{"compound": "orthorhombic ordered In0.5Ga0.25Al0.25As0.5P0.5", "space_group": "#25", "method": "PBE", "K0 [GPa]": 62}
{"compound": "zinc-blende cadmium selenide(110) slab", "space_group": "#216", "system": "t_film = 10.8 Å", "experiment": "CdSe (wurtzite, P63mc): electron affinity 4.95 eV (300 K)", "method": "PBEsol", "conduction band minimum below the vacuum level [eV]": 4.44}
{"compound": "rock-salt HfC", "space_group": "Fm-3m", "method": "LDA", "V/N [Å3/atom]": 12.0}
{"compound": "hexagonal barium titanium oxide", "space_group": "#194", "system": "neutral Ti vacancy (VTi) (site 2 of 2), 30-atom supercell, referenced to the pure elements", "method": "MACE-MPA-0 (machine-learned potential)", "formation enthalpy [eV]": 13.43}
{"compound": "monoclinic ordered Al0.75In0.25P0.25As0.75", "space_group": "#6", "method": "revPBE", "remark": "doubtful: it includes the strain energy of another functional's geometry", "enthalpy of mixing ΔH_mix from the Pm end members In4PAs3 and Al4PAs3 [meV per atom]": 20.68}
{"compound": "monoclinic Zr2Nb3CN4", "space_group": "#8", "system": "neutral Nb-on-Zr antisite (NbZr) (next to 6 N), 30-atom supercell, referenced to the pure elements", "method": "PBEsol", "formation enthalpy [eV]": 1.59}
{"compound": "TiFe", "space_group": "Pm-3m", "system": "(110) surface, 8.2 Å film", "method": "r2SCAN", "DOS within ~0.2 eV of EF [states/eV per atom]": 0.781}
{"compound": "monoclinic MnZn4Te5", "space_group": "#8", "system": "neutral Mn-on-Te antisite (MnTe) (site 3 of 5), periodic cell with 30 atoms", "method": "PBE", "total spin magnetic moment of the cell [Bohr magnetons]": 18, "maximum spin magnetic moment on a single atom [Bohr magnetons]": 4.171}
{"compound": "tetragonal ordered Ge0.5Si2.5N4", "space_group": "#82", "system": "neutral Si vacancy (VSi) (site 2 of 2), periodic cell with 28 atoms", "method": "LDA", "total spin magnetic moment of the cell [Bohr magnetons]": 4, "maximum spin magnetic moment on a single atom [Bohr magnetons]": 0.515}
{"compound": "hexagonal Mg3Au", "space_group": "#194", "experiment": "volume 19.72 Å³/atom (diffraction)", "method": "MACE-MPA-0 (machine-learned potential)", "V/N [Å3/atom]": 20.4}
{"compound": "tetragonal NaYAgIn", "space_group": "#99", "method": "PBE", "min. optical phonon freq. at Γ (imag. as negative) [cm-1]": 74.92}
{"compound": "orthorhombic Sn3ZnO4", "space_group": "#25", "method": "MACE-MPA-0+D3(BJ) (machine-learned potential)", "remark": "without LO-TO splitting", "highest phonon wavenumber at q = 0 (without LO–TO splitting) [cm-1]": 530}
{"compound": "monoclinic W3GeSi5(001) slab", "space_group": "#5", "system": "t_film = 13.3 Å", "method": "PBEsol", "avg. NN distance rNN [Å]": 2.501, "height difference between the highest and lowest nuclei in the film [Å]": 11.28, "minimum distance between any two atoms [Å]": 2.431}
{"compound": "tetragonal Ti2CSe2", "space_group": "#139", "method": "rev-vdW-DF2", "mass density [g/cm^3]": 4.559, "avg. NN distance rNN [Å]": 2.292, "average distance from Se to its 4 nearest neighbors [Å]": 2.656}
{"compound": "rhombohedral potassium yttrium tetrafluoride (KYF4)", "space_group": "#166", "system": "(11-20) facet, t_film = 4.0 Å", "method": "PBE0", "calculated Eg^dir [eV]": 9.121}
{"compound": "triclinic GaAlS3", "space_group": "#2", "method": "r²SCANh", "calculated largest gap near EF [eV]": 1.895, "calculated highest occupied to lowest unoccupied eigenvalue gap [eV]": 1.895}
{"compound": "AlB2-type tantalum diboride", "space_group": "#191", "system": "neutral Ta vacancy (VTa), supercell size: 24 atoms, chemical potential limit: B-rich", "method": "r2SCAN", "remark": "doubtful", "formation enthalpy [eV]": -1.41}
{"compound": "CuAu-ordered In0.5Ga0.5Sb", "system": "neutral In vacancy (VIn), periodic cell with 32 atoms", "method": "PBEsol", "mean radial shift ⟨Δr⟩ of the defect's first neighbours (negative if inward) [Å]": -0.493, "displacement d_max of the most displaced host atom [Å]": 0.497}
{"compound": "CuPt-ordered In2PAs", "space_group": "R3m", "method": "PBE", "remark": "doubtful: it includes the strain energy of another functional's geometry", "formation energy from the elements [eV per atom]": -0.24}
{"compound": "cubic MoNiSi", "space_group": "#216", "method": "PBE", "unit cell dimension a [Å]": 5.603, "mass density [g/cm^3]": 6.901, "avg. NN distance rNN [Å]": 2.426, "minimum distance between any two atoms [Å]": 2.426}
{"compound": "tetragonal LaCoSi(100) slab", "space_group": "#129", "system": "t_film = 6.0 Å", "method": "r2SCAN", "surface formation energy [J/m2]": 1.30}
{"compound": "FeSbAs", "space_group": "Pmn21", "method": "PBE", "unit cell dimension a [Å]": 3.051, "unit-cell parameter b [Å]": 5.568, "lattice constant c [Å]": 6.275, "mass density [g/cm^3]": 7.866, "avg. NN distance rNN [Å]": 2.443, "minimum distance between any two atoms [Å]": 2.386}
{"compound": "monoclinic In3AsP2", "space_group": "#9", "method": "GFN1-xTB (tight binding)", "K0 [GPa]": 62}
{"compound": "tetragonal ordered CdSe0.5S0.5", "space_group": "#115", "system": "I-on-Se substitution (ISe) (site 2 of 2), substituted fraction x = 1/6", "method": "PBEsol", "unit cell dimension a [Å]": 4.261, "lattice constant c [Å]": 18.19, "⟨dNN⟩ (dopant site, 4-fold coordination) [Å]": 2.990, "volume change per atom [%]": 3.761}